Simulation summary

[PBEsol] Cs₂PbSnCl₆ (P4/m): calculated band gap = 1.28 eV
[HSE06] CuGaSeTe (I2₁2₁2₁): calculated band gap = 1.18 eV [experiment: CuGaSeTe (I-42d): band gap = 1.5 eV (film, optical transmittance and reflectance)]
[PBE] tetragonal BaTiO3 (P4mm), +2% biaxial strain in the (001) plane: calculated band gap = 1.77 eV [experiment: unstrained BaTiO3 (P4mm): band gap = 3.55 eV (polycrystal, optical band gap)]
[HSE06] ScSbSeTe2, sheet, +2% biaxial strain in its plane: calculated band gap = 1.48 eV
[PBE+U] HfSnS₄ (P2₁/m): calculated band gap = 0.22 eV
[TPSS] ordered In₀.₂₅Ga₀.₂₅Al₀.₅Sb (Cm), -1% axial strain in the [001] direction: calculated band gap = 0.60 eV
[r2SCAN] Fe2PtPd (Pmm2), on the lattice of Fe2PtNi: calculated band gap = 0.00 eV
[HSEsol] ZnBi₂PbO₆ (R3): calculated band gap = 2.76 eV